DFT results

K3Cr2P3S12 (P21/c)
functional: r²SCAN+rVV10
E_coh: 3.78 eV/atom

clinopyroxene calcium magnesium disilicate
functional: SCAN
elastic constant C33: 282 GPa
elastic constant C44: 81.4 GPa
elastic constant C66: 78.4 GPa

n = 2 Ruddlesden–Popper O7Sr3Ti2
functional: DFT (r2SCAN)
average volume per atom: 12.9 A^3/atom
observed: volume 12.92 Å³/atom (diffraction)

orthorhombic dilithium metasilicate (Cmc21), using the r²SCAN-relaxed structure
functional: mTASK
calculated direct band gap: 8.77 eV

tetragonal dimercury difluoride (I4/mmm)
functional: LAK
formation enthalpy: -1.37 eV/atom
observed: formation enthalpy -246.2 kJ/mol, or -1.276 eV/atom (298 K)

pyrite-type osmium diselenide
functional: DFT (r2SCAN)
average volume per atom: 17.8 A^3/atom
observed: volume 17.52 Å³/atom (diffraction)

O'3-sodium nickel dioxide (C2/m)
functional: r²SCAN+D3
isotropic modulus of rigidity: 84.1 GPa
isotropic Young's modulus: 210 GPa
polycrystalline Poisson's ratio ν: 0.245
elastic constant C11: 230 GPa
elastic constant C12: 87.3 GPa
elastic constant C13: 67.7 GPa

CsCdInTe3 (C2/c)
functional: optB88-vdW
formation enthalpy: -0.66 eV/atom